Simulation summary

At the DFT-PBEsol level, PtFeO3 [No. 65] shows a density of electronic states g(E) within roughly 0.2 eV on either side of the Fermi level of 0.575 states/eV per atom, a spin polarization near the Fermi level of -93.16 % and a largest local spin magnetic moment μ_spin of 3.688 Bohr magnetons.

According to SevenNet-0 (machine-learned potential), CdLi2SiSe4 [No. 121] has an E_form of -0.83 eV per atom.

According to HSE03, orthorhombic VLiPO5 has a total magnetic moment per atom of 0.12 Bohr magnetons per atom.

In the lab, unstrained Co0.75Mn0.25 (alloy, Fm-3m) shows a saturation moment per atom of 0.5 μB (magnetisation). According to DFT-r2SCAN, Co3Mn [No. 194] (+1% biaxial strain in the (0001) plane) has a total magnetic moment per atom of 2.25 Bohr magnetons per atom.

When C4H4O2 (P21) is measured, the volume is 10.63 Å³/atom (190 K, diffraction). At the rVV10 level, C4H4O2 [No. 4] shows a volume per atom of 9.9 Å3/atom.

At the DFT-r2SCAN level, AuGdOS [No. 67] shows a largest local spin magnetic moment μ_spin of 6.754 Bohr magnetons.

At the DFT-PBEsol level, YCaSe2 [No. 166] (+1.5% biaxial strain in the (0001) plane) shows a density of electronic states g(E) within roughly 0.2 eV on either side of the Fermi level of 0.377 states/eV per atom, a mean carrier speed at the Fermi energy of 6.213 10⁵ m/s, an E_strained − E_unstrained of 3.278 meV atom⁻¹ and an average in-plane stress (σxx + σyy)/2 (tensile > 0) of 1.565 GPa.

According to PET-OMat-S (machine-learned potential), CaScAl6 [P4/mmm] has a second-order elastic constant C44 of 50.59 GPa, a polycrystalline Poisson's ratio ν (Hill average) of 0.199, a longitudinal wave velocity of the polycrystalline aggregate of 6.966 km/s, a S-wave velocity of the polycrystalline material of 4.270 km/s and a Debye characteristic temperature from elastic data of 530.3 K.

According to DFT-PBEsol, Pd6RhCr [No. 123] (-3% biaxial strain in the (110) plane) (remark: doubtful) has a total magnetic moment per atom of 0.00 Bohr magnetons per atom.

At the LDA+U level, ZrHfMg2N4 [No. 10] shows a volume per atom of 10.9 Å3/atom.

At the DFT-r2SCAN level, Pb2Cu2YBa [No. 164] shows a density of electronic states g(E) within roughly 0.2 eV on either side of the Fermi level of 0.426 states/eV per atom.

According to DFT-HSE06, HfTiNaTe4 [No. 8] (on the lattice of NaCrHfTe4) has a total magnetic moment per atom of 0.14 Bohr magnetons per atom.